DFT results

With HSE06, we obtain for LiMgPtSb in F-43m a volume of 16.9 Å³ per atom.
With r2SCAN+SOC, we obtain for BaPt₃B₂ in P6/mmm, No. 191 a volume of 15.1 Å³ per atom.
With SOGGA, we obtain for CoNiAu₂Sn₈ in I4/mmm, No. 139 a volume of 21.8 Å³ per atom.
Calculations on V₂WMoSi₄ in Pmm2, No. 25 with HSE06 (remark: doubtful: it relaxed to a cell whose proportions differ from the given one's by over 8%) yield a volume of 13.8 Å³ per atom.
Calculations on LaPtSn₃ in I4mm, No. 107 with r²SCAN yield a volume of 25.8 Å³ per atom.
Calculations on hcp Lu (+2% (112̄0) biaxial strain) with rev-vdW-DF2 yield a volume of 28.5 Å³ per atom. Measurements on unstrained Lu (P63/mmc) find a volume of 29.69 Å³/atom (diffraction).
With HSE06, we obtain for InCuSnS₃ in P2₁/m, No. 11 a volume of 21.0 Å³ per atom.
Calculations on IrIn in Pm3̄m, No. 221 with HSE06 yield a volume of 16.6 Å³ per atom.
With PBEsol, we obtain for KNaO₆At₂ in R3, No. 146 a volume of 15.6 Å³ per atom.
Calculations on MoPd₃Zn₂ in P4/mmm, No. 123 with r²SCAN yield a volume of 14.2 Å³ per atom.
With SCAN+rVV10, we obtain for CuH₄WNS₄ in I4̄, No. 82 a volume of 15.5 Å³ per atom.
Calculations on BaSr3Ni4Si4 in I4mm (at 4 GPa) with r²SCAN yield a volume of 20.2 Å³ per atom.
Calculations on wurtzite ZnS with Stillinger-Weber (force field) yield a volume of 19.7 Å³ per atom. In experiments on it, the volume is 19.81 Å³/atom (diffraction).
Calculations on KBrF₂ in P6₃/mmc, No. 194 with LDA yield a volume of 21.7 Å³ per atom.
Calculations on Ti₁₀AlGa in C2/m, No. 12 with PET-OMat-S (machine-learned potential) yield a volume of 16.9 Å³ per atom.
With r²SCAN, we obtain for BaAl₂Se₂Te₂ in Cccm, No. 66 (uniaxial strain ∥ [100]: +1%) a volume of 33.2 Å³ per atom.